Simulation summary

[DFT-LDA] GeIn2Te4, free-standing 2D crystal (remark: doubtful): density of states N(E) averaged over approximately EF ± 0.2 eV = 0.220 states/eV per atom
[HSE06@PBE] AlB3N3P (space group Pmm2, No. 25): calculated Eg^dir = 2.599 eV
[DFT-LDA] cubic perovskite CuRbF3, cell parameters taken from RbFeF3: calculated band gap Eg = 0.00 eV
[r2SCAN+rVV10] hexagonal graphite (C): cell volume per atom = 8.7 Å3/atom [lab value: volume = 8.82 Å³/atom (diffraction)]
[MACE-MPA-0 (machine-learned potential)] Ba2PNbO6 (space group P4/mmm, No. 123) (remark: doubtful: it relaxed to a cell whose proportions differ from the given one's by over 8%): incompressibility = 111 GPa
[MACE-MPA-0 (machine-learned potential)] Cu5Pt (space group P2/m, No. 10): incompressibility = 149 GPa
[revPBE] Sn6AgCuAu4 (space group P3m1, No. 156), uniaxial [0001] strain of +0.5%: density of states N(E) averaged over approximately EF ± 0.4 eV = 0.334 states/eV per atom
[GGA-PBE] WRb2Br6 (space group Fm-3m, No. 225): enthalpy of formation = -1.13 eV atom⁻¹ [lab value: formation enthalpy = -1106 kJ/mol, or -1.274 eV/atom (single crystal, 298 K)]